{"compound": "zirconium carbide Zr3C2", "space_group": "R-3m, No. 166", "system": "neutral missing carbon atom, 35-atom cell", "method": "HISS", "density of states within about 0.4 eV of the Fermi level [states/eV per atom]": 0.427}
{"compound": "Na5Co2S4Br", "space_group": "Imm2, No. 44", "method": "r²SCAN0", "computed widest gap near the Fermi level [eV]": 4.682, "computed gap between filled and empty levels [eV]": 4.682, "largest spin moment on one atom [μB]": 2.582}
{"compound": "Li2EuGeS4", "space_group": "I-42m", "system": "(100) surface, 13.0 Å film", "method": "r2SCAN meta-GGA", "largest spin moment on one atom [μB]": 6.909}
{"compound": "Sr3Cu2Zn2Sb4", "space_group": "P-3m1", "system": "Li substituting for Zn, 1 in 6", "method": "r2SCAN meta-GGA", "lattice constant a [Å]": 4.503, "lattice constant c [Å]": 16.67, "mean distance from the doped site to its 4 nearest neighbours [Å]": 2.760, "change in volume per atom [%]": 0.032}
{"compound": "cesium potassium iodide CsK2I3", "space_group": "P-3m1, No. 164", "method": "DFT (PBEsol)", "volume [Å³ per atom]": 47.1}
{"compound": "calcium magnesium fluoride CaMgF4", "system": "(001)-oriented film, about 8 Å thick (on the ordered crystal's own axes), with Cl for the outermost F", "method": "HSE06 hybrid DFT", "computed smallest direct gap [eV]": 6.533}
{"compound": "HfTeSe4", "space_group": "C2/m", "system": "sheet, 2 layers", "method": "TASK", "electron affinity [eV]": 4.22}
{"compound": "Ti2Ni3", "space_group": "Cmcm", "system": "(001) surface, 8.5 Å film", "method": "r2SCAN meta-GGA", "surface energy [J/m²]": 2.03}
{"compound": "Hf15Te10Br2", "space_group": "Cm, No. 8", "system": "far pair", "method": "r²SCAN+rVV10", "density of states within about 0.4 eV of the Fermi level [states/eV per atom]": 0.486}
{"compound": "BaMgGa3", "space_group": "I-4m2", "method": "OFR2", "density of states within about 0.2 eV of the Fermi level [states/eV per atom]": 0.351}
{"compound": "NaAgTl2F6", "space_group": "R3", "system": "Br substituting for F (2-fold site), 1 in 18", "method": "DFT (PBEsol)", "substitution energy [eV]": 1.58}
{"compound": "BiBO3", "space_group": "P21/c", "system": "Se substituting for O (site 1 of 3), 1 in 24", "method": "HSE06 hybrid DFT", "lattice constant a [Å]": 7.004, "lattice constant b [Å]": 5.109, "lattice constant c [Å]": 8.322, "mean distance from the doped site to its nearest neighbour [Å]": 1.972, "change in volume per atom [%]": 5.968}
{"compound": "Sc3Au2Cu", "space_group": "P4/mmm", "system": "(110) surface, 4.7 Å film", "method": "r2SCAN meta-GGA", "mean distance to the nearest neighbour [Å]": 2.671, "distance between the film's outermost nuclei [Å]": 2.538, "shortest distance between two atoms [Å]": 2.582}
{"compound": "ramsdellite-type titanium dioxide", "system": "hydrogen incorporated on the oxygen sublattice (site 2 of 2), 1 in 16", "method": "r2SCAN meta-GGA", "substitution energy [eV]": 4.33}
{"compound": "Fe-Ni compound Fe2Ni7", "space_group": "P-31m, No. 162", "system": "(0001) facet, 12.0 Å film", "method": "r²SCAN+rVV10", "remark": "doubtful: it includes the strain energy of another functional's geometry", "surface energy [J/m²]": 2.32}
{"compound": "BaRh2F12", "space_group": "P-1", "system": "sheet, 1 layer", "method": "HISS", "computed band gap [eV]": 3.14}
{"compound": "Sr-In-Ga compound Sr3In4Ga2", "space_group": "C2/m, No. 12", "system": "(0 1 0) facet, 4.9 Å film", "method": "HSE06 hybrid DFT", "computed band gap [eV]": 0.00}
{"compound": "tin germanide Sn2Ge3", "space_group": "Cm, No. 8", "system": "neutral missing germanium atom (next to 3 Ge and 1 Sn), 30-atom cell, Sn-rich", "method": "DFT (PBEsol)", "remark": "doubtful: a label or description may not fit the structure that was computed", "formation energy [eV]": 1.00}
{"compound": "Y-Rh-Pt compound Y2RhPt5", "space_group": "Pbam, No. 55", "system": "neutral missing platinum atom (site 2 of 3), 32-atom cell, from the pure elements", "method": "r²SCAN+SOC", "remark": "doubtful: it includes the strain energy of another functional's geometry", "formation energy [eV]": 1.74}
{"compound": "hafnium platinum silicide HfPtSi", "space_group": "Pnma, No. 62", "system": "tin incorporated on the platinum sublattice, 1 in 8", "method": "optPBE-vdW", "remark": "doubtful: it includes the strain energy of another functional's geometry", "substitution energy [eV]": 3.92}
{"compound": "AgNCO", "space_group": "R-3, No. 148", "system": "cobalt incorporated on the silver sublattice, 1 in 6", "method": "vdW-DF-cx", "remark": "doubtful", "computed widest gap near the Fermi level [eV]": 0.761}
{"compound": "hafnium titanium telluride HfTi4Te10", "space_group": "P-3m1, No. 164", "system": "sulfur incorporated on the tellurium sublattice (site 5 of 5), 1 in 30", "method": "HSE06+D3(BJ)", "remark": "doubtful: it includes the strain energy of another functional's geometry", "substitution energy [eV]": -0.95}
{"compound": "NaAlSe2", "space_group": "I-42d", "observed": "NaAlSe2 (C2/c): volume 24.88 Å³/atom (diffraction)", "method": "DFT-LDA", "volume [Å³ per atom]": 25.0}
{"compound": "praseodymium aluminum hydride PrAlH6", "space_group": "R-3m, No. 166", "method": "HSE03", "net magnetic moment [μB per atom]": 0.25}
{"compound": "strontium tin phosphide Sr4SnP", "space_group": "P4/mmm, No. 123", "system": "(1 0 1) facet, 13.1 Å film", "method": "r2SCAN meta-GGA", "density of states within about 0.2 eV of the Fermi level [states/eV per atom]": 0.537}
{"compound": "GeS", "space_group": "P63mc", "method": "DFT-LDA", "density of states within about 0.2 eV of the Fermi level [states/eV per atom]": 0.056}
{"compound": "AlGaBi2V4O16", "space_group": "P1", "method": "WC", "remark": "doubtful", "mean electron effective mass [electron masses]": 2.09}
{"compound": "RhIrAl4", "space_group": "P4/mmm", "system": "Ru substituting for Rh, 1 in 4", "method": "vdW-DF2", "remark": "doubtful: it includes the strain energy of another functional's geometry", "substitution energy [eV]": 0.25}
{"compound": "Mg-Ru-Ga compound MgRuGa", "space_group": "I4mm, No. 107", "system": "(1 1 0) facet, 9.0 Å film", "method": "DFT (PBEsol)", "surface energy [J/m²]": 1.62}
{"compound": "HfFeIr2Co2Ga2", "space_group": "P-4m2", "system": "neutral Hf vacancy, 32-atom cell", "method": "DFT (PBEsol)", "mean outward shift of the defect site's first shell of neighbours [Å]": -0.066, "largest shift of a host atom [Å]": 0.163}
{"compound": "NiAs-type aluminum phosphide", "system": "carbon incorporated on the phosphorus sublattice, 1 in 18", "method": "r2SCAN meta-GGA", "density of states within about 0.4 eV of the Fermi level [states/eV per atom]": 0.220}
{"compound": "K2NiF4-type potassium tetrafluorocobaltate(II)", "system": "(0 0 1) facet, 13.0 Å film", "method": "r2SCAN meta-GGA", "density of states within about 0.2 eV of the Fermi level [states/eV per atom]": 0.573, "spin polarisation near the Fermi level [%]": -100, "largest spin moment on one atom [μB]": 2.745}